DFT results

A neutral F vacancy in Rb2VMnF6 [Fm-3m] (30-atom cell) was studied in r²SCAN, where its theoretical largest eigenvalue gap in the neighborhood of the Fermi level equals 1.304 eV and its theoretical E_LUMO − E_HOMO equals 1.304 eV. As measured, LuVO4 (I41/amd) has a band gap of 3.87 eV (luminescence excitation spectra). scheelite-type LuVO4 [I41/a] was studied in DD-r2SCANH, where its theoretical largest eigenvalue gap in the neighborhood of the Fermi level equals 4.826 eV and its theoretical E_LUMO − E_HOMO equals 4.826 eV.